- Cd2HgS2Te (space group P3m1), (11-20) surface, 4.3 Å film: r2SCAN E_vac − E_CBM 3.80 eV
- AlAs (space group Pa-3), (001) surface, 7.0 Å film: LDA (remark: doubtful: it includes the strain energy of another functional's geometry) surface formation energy 0.56 J m⁻²
- Au4 K1 Sn2 (space group #140), Na-on-K substitution, site fraction 1/4: PBE (remark: doubtful) ΔE_sub 0.28 eV
- Al1 Mn2 Sb1 (space group #4), (100)-oriented surface, 4.9 Å thick film: PBE total magnetic moment per atom 1.59 μB per atom
- AlSb (aluminium antimonide) (space group #216), (110)-oriented surface, 17.6 Å thick film: HSE06 calculated minimum vertical band gap 1.950 eV; vs observed: bulk AlSb (zincblende, F-43m): smallest direct gap 2.22 eV (298 K, electroreflectance)
- C1 Mo1 N1 Ta1 (space group #187), (11-20)-oriented surface, 5.4 Å thick film: PBE D(E) averaged from about 0.2 eV below to about 0.2 eV above EF 0.304 states/eV per atom
- Al1 As3 In4 P2 (space group #119), (100)-oriented surface, 8.4 Å thick film: PBEsol E_vac − E_CBM 3.99 eV
- B20 CoGe (space group P213): PBE a-axis lattice constant 4.639 angstrom, density 8.755 g/cc, mean distance to the closest neighbouring atom 2.382 angstrom, closest atom–atom distance 2.382 angstrom; vs observed: a = 4.637 Å (cubic B20 (FeSi type), powder, earlier published value); CoGe (Ni3Sn4 type, C2/m): density 8.24 g/cm³ (pycnometric)
- Co1 Fe2 Ni3 Pt2 (space group #12), Zn-on-Fe substitution (site 1 of 2), 25% Zn-doped: AM05 D(E) averaged from about 0.4 eV below to about 0.4 eV above EF 0.976 states/eV per atom, DOS spin polarization near EF -50.98 %, total spin magnetic moment of the cell 16.83 μ_B, maximum local spin moment 2.914 μ_B
- Hf1 Si8 Ti6 Zr1 (space group #65): MACE-MPA-0 (machine-learned potential) volume 15.3 Å^3/atom
- As3 Ga2 In1 (space group #119), (100)-oriented surface, 6.2 Å thick film: rVV10 ionization energy 4.94 eV
- GeO (space group P4/nmm), sheet, 2 layers: r2SCAN+rVV10 directional harmonic mean hole mass ⟨1/mh*⟩⁻¹ 1.886 mₑ
- Bi1 Sb3 Se2 Te4, neutral vacancy on the Se sublattice (next to 2 Bi and 4 Sb) in a sheet, relative to the pure elements, supercell of 20 atoms: PBEsol (remark: doubtful) ΔEf 1.88 eV
- InGa5As2P4 (space group P1): GFN1-xTB (tight binding) longitudinal acoustic velocity (polycrystalline average) 5.066 km s⁻¹, transverse elastic wave velocity in the polycrystal 2.773 km s⁻¹, θD^el 322.8 K
- Ga2 In2 S1 Se3 (space group #156), Pb-on-Ga substitution (next to 1 In and 3 Se), 1 in every 8, with +1% equibiaxial strain parallel to (0001) in the ordered crystal's frame: r2SCAN+rVV10 (remark: doubtful: the moment doesn't fit the electron count, so bands are partly filled on this k-mesh) total spin magnetic moment of the cell 0.607 μ_B, maximum local spin moment 0.061 μ_B
- ReNCl4 (space group I4), Mo substituting for Re, 1 in 4: LDA (remark: doubtful: the moment doesn't fit the electron count, so bands are partly filled on this k-mesh) total spin magnetic moment of the cell 0.802 μ_B, maximum local spin moment 0.154 μ_B